Calculated properties

the study of a defect (r2SCAN+rVV10, against HSE06's band edges) run on tetragonal InGa2AlAs4 (indium gallium aluminum arsenide) in I-42m, H in an interstitial position (H_i) finished: energy of formation of the defect with the Fermi energy at the gap centre, in the growth limit that favours it = 1.98 eV
r2SCAN meta-GGA run on tetragonal Hf2Te (hafnium telluride) in P4/nmm finished: percentage of total facet area from the dominant form in the equilibrium morphology = 88 %, particle flatness (Wulff model) = 15.63, elongation of the Wulff shape = 1
PBE0 run on orthorhombic Sr23AgZr4O32 (strontium silver zirconium oxide) in Cmmm (remark: the magnetic order is undecided) finished: max. atomic moment = 0.36 μB, magnetization = 0.01 T
r2SCAN meta-GGA run on triclinic Bi3GeVMoO12 in P1, He in an interstitial position (He_i) finished: binding energy of an extra helium atom to the host lattice = -0.46 eV, change in cell volume induced by one extra helium atom = 6.0 Å^3, change in total magnetic moment of the cell on adding one He atom = 0.00 μB
r2SCAN+rVV10 run on rhombohedral V14Mo14O76Se in R3 finished: V/N = 14 Å³ per atom
two-component LDA run on hexagonal CoPdO2 (cobalt palladium oxide) in P63/mmc finished: lifetime of delocalized positrons in the perfect lattice = 119 ps
r2SCAN+rVV10 run on tetragonal MgTiPt2Sb2 (magnesium titanium platinum antimonide) in I-42d finished: incompressibility = 131 GPa
DFT (PBEsol) run on Th2Ta2C3 in C2/m, (001) surface finished: vacuum work function = 2.7 eV
HSE06 hybrid DFT run on rhombohedral Sr3As2O6 in R-3m finished: calculated min. direct gap = 4.57 eV, calculated band gap with SOC = 4.36 eV
r2SCAN meta-GGA run on trigonal Al4TaN5 (aluminum tantalum nitride) in P3m1, (01-11)-oriented surface (remark: may be polar) finished: E_surf = 2.1 J/m2
HSE06 with spin-orbit coupling where it matters, at 300 K run on orthorhombic BaCd2Te3 (barium cadmium telluride) in Pmn21, carriers: holes finished: valence-band DOS effective mass m_d* from HSE06 = 0.58 m0
r2SCAN meta-GGA run on monoclinic Ag2Nb2WO8F2 in Pc finished: formation energy from the elements = -2.2 eV atom⁻¹
r2SCAN+rVV10 run on orthorhombic Ag2SiS3 in Cmc21 finished: V/N = 21 Å³ per atom
r2SCAN+rVV10 run on tetragonal LaC2 in I4/mmm finished: net magnetic moment μ = 0.0 Bohr magnetons per atom
r2SCAN meta-GGA run on orthorhombic Sn2O (tin oxide) in Ibam, (100)-oriented surface finished: E_surf = 0.2 J/m2
DFT (PBEsol) run on hexagonal Hf5Ge3B in P63/mcm finished: V/N = 17 Å³ per atom
r2SCAN meta-GGA run on L12 Ni3Pd in Pm-3m finished: net magnetic moment μ = 0.7 Bohr magnetons per atom [expt.: Ni0.75Pd0.25 (alloy, Fm-3m): saturation moment per atom = 0.59 μB]
r2SCAN meta-GGA run on tetragonal RbKLi2Mn4As4 in P4/nmm finished: V/N = 22 Å³ per atom
RPBE run on orthorhombic CoNiSi (cobalt nickel silicide) in Pnma, (210)-oriented surface finished: RPBE E_ads(CO, molecular) = -1.89 eV
r2SCAN meta-GGA run on monoclinic Zr28Ti8In8Pb5SnC20Bi6Te in Cm finished: formation energy from the elements = -0.8 eV atom⁻¹
r2SCANh run on orthorhombic Li2ZnSi2Te2Se4 in Fdd2 finished: net magnetic moment μ = 0.0 Bohr magnetons per atom
r2SCAN meta-GGA run on monoclinic Mn3O(SeO3)3 in C2/m finished: V/N = 14 Å³ per atom
r2SCAN+U+rVV10 run on tetragonal Cu4O3 (copper oxide) in I41/amd, (101)-oriented surface (remark: may be polar) finished: E_surf = 1.2 J/m2
r2SCAN meta-GGA run on orthorhombic Nb8Si11As5 in Pmm2 finished: net magnetic moment μ = 0.0 Bohr magnetons per atom
r2SCAN meta-GGA run on rhombohedral Ti2NbIn2N2 (titanium niobium indium nitride) in R3m finished: V/N = 14 Å³ per atom
HSE06 hybrid DFT run on monoclinic Cs4MgS3 (cesium magnesium sulfide) in P21 finished: calculated min. direct gap = 3.40 eV, calculated band gap with SOC = 3.35 eV
HSE06+D3 run on monoclinic Ru-Os-Pd-Pt compound Ru5Os3PdPt in Pm finished: net magnetic moment μ = 0.1 Bohr magnetons per atom
r2SCAN+rVV10 run on rhombohedral TiVC2 (titanium vanadium carbide) in R-3m, (10-14)-oriented surface finished: vacuum work function = 4.2 eV
r2SCAN+D4 run on LiVO2(OH)2 in P21 finished: density = 2.48 g/cm³, decomposition energy ΔE_d (compound minus competing phases) = 47 meV per atom
HSE06 with spin-orbit coupling where it matters, at 300 K run on Tl2GeO3 in Cmc21 finished: conduction-band DOS effective mass from HSE06 = 1.06 m0
r2SCAN+rVV10 run on tetragonal In2SbTe in P4/mmm finished: incompressibility = 55 GPa
HSE06 hybrid DFT run on cubic MgNi2O3 (magnesium nickel oxide) in Fm-3m finished: calculated min. direct gap = 4.57 eV, density = 5.74 g/cm³, decomposition energy ΔE_d (compound minus competing phases) = 11 meV per atom